First-principles data

| Crystal | Symmetry | Case | Theory | V/N [Å³ per atom] | expt. |
|---|---|---|---|---|---|
| 3R-CaSi2 | R-3m | at 2 GPa | PET-MAD-S 1.6 (machine-learned potential) | 22 | CaSi2 (P-3m1) at ambient pressure: volume = 22.25 Å³/atom (diffraction) |
| L12 Pt₃Sn | Pm3̄m | - | PET-MAD-S 1.6 (machine-learned potential) | 16 | volume = 16.00 Å³/atom (diffraction) |
| galena (PbS) | Fm-3m | - | LDA | 25 | volume = 25.86 Å³/atom (120 K, diffraction) |
| fluorite cadmium(II) fluoride | Fm3̄m | - | PET-OMat-S (machine-learned potential) | 14 | volume = 13.03 Å³/atom (diffraction) |
| lead titanium oxide | P4mm | - | optB88-vdW | 13 | volume = 12.62 Å³/atom (298 K, diffraction) |
| elemental silver | Fm3̄m | +1.5% biaxial strain in the (001) plane | CHGNet 0.3.0 (machine-learned potential) | 18 | unstrained Ag (Fm-3m): volume = 17.05 Å³/atom (293 K, diffraction) |
| β-trilithium antimonide | - | - | revTPSS | 17 | volume = 17.64 Å³/atom (diffraction) |
| LaN₂ | Fm3̄m | - | PBEsol | 16 | - |
| FeSi-type osmium monosilicide | P2₁3 | - | PET-MAD-S 1.6 (machine-learned potential) | 13 | volume = 13.22 Å³/atom (diffraction) |
| Hg₂S | Pn3̄m | - | PBE | 38 | - |
| Nb2AlC MAX phase | P63/mmc | - | r2SCAN | 15 | - |
| AlScIn₂N₄ | R3m | - | vdW-DF-cx | 11 | - |
| diamond cubic elemental silicon | Fd3̄m | - | PBEsol | 20 | volume = 20.02 Å³/atom (298 K, diffraction) |
| CaMo2As2 | I4/mmm | - | PBEsol | 20 | - |
| TiTaNb2 | Fm-3m | - | r2SCAN+SOC | 18 | - |
| HfSiS₄ | I4₁/amd | - | PBEsol | 20 | - |